| compound | symmetry | system | measured | method | remark | static dielectric constant κ |
|---|---|---|---|---|---|---|
| LiSc2TaO6 | R3 | - | - | r2SCAN+D3(BJ) | - | 18.0 |
| Fr2SeS2 | #36 | - | - | r²SCAN | - | 7.8 |
| 2H-YCuO2 | P63/mmc | +1% biaxial strain in the (0001) plane | - | GGA-PBEsol | - | 11.4 |
| K2HSeI | P21/m | - | - | r2SCAN+D3(BJ)-ATM | - | 5.2 |
| rock-salt SrO | #225 | +1.2% (110) biaxial strain | unstrained SrO (cubic, Fm-3m): static permittivity 13.3 | GGA-PBEsol | - | 20.7 |
| LiAgPb2I6 | #146 | - | - | r²SCAN | - | 20.9 |
| ordered Zn0.5Hg0.5O | #15 | -1.5% (001) biaxial strain | - | GGA-PBEsol | doubtful | 14.6 |
| ordered Cs0.25K0.25Rb0.5MgP | #107 | - | - | GGA-PBEsol | - | 11.5 |
| AlNbO4 | F-43m | at 6 GPa | AlNbO4 (C2/m) at ambient pressure: static permittivity 12 (ceramic, at microwave frequency) | r²SCAN | - | 3.8 |
| CsRb2As | #225 | - | - | SG4 | doubtful | 24.6 |
| kesterite Ag2ZnGeS4 | #82 | - | - | GGA-PBEsol | doubtful | 10.6 |
| ordered Mg0.5HgZn0.5BeS3 | #8 | - | - | GGA-PBEsol | - | 10.9 |
| wolframite-type ScTaO4 | #13 | uniaxial [100] strain of -2% | - | GGA-PBEsol | - | 23.6 |
| delafossite CuAlO2 | #166 | uniaxial [11-20] strain of -0.8% | unstrained CuAlO2 (R-3m): static permittivity 5.5 (single crystal, along c, polarized infrared reflectance) | r²SCAN | - | 9.1 |
| ordered K0.5Rb1.5PtH2 | #115 | uniaxial [100] strain of -1.6% | - | r²SCAN | - | 6.5 |
| AcInSe2 | #166 | - | - | r²SCAN | - | 28.6 |
| Zr3Pt3GeSi2 | #44 | - | - | GGA-PBEsol | - | 20.4 |
| Zn5SSe4 | R3m | -2.4% biaxial strain in the (11-20) plane | - | GGA-PBEsol | doubtful | 9.8 |
| CaC2-type BaO2 | - | applied [001]–[110] shear of +3.6% | unstrained BaO2 (C11, I4/mmm): static permittivity 10.7 (at 2 MHz) | r²SCAN | - | 14.0 |
| CdZn5Se6 | #156 | - | - | GGA-PBEsol | doubtful | 10.3 |
| KIrSe2 | #166 | - | - | GGA-PBEsol | doubtful | 12.8 |
| BaB2GeO6 | #148 | - | - | r2SCAN+D3(BJ) | - | 9.6 |
| ordered MgSiP0.5As1.5 | #5 | - | - | r²SCAN | - | 10.7 |
| Li2SnF6 | P-31m | - | - | GGA-PBEsol | - | 7.3 |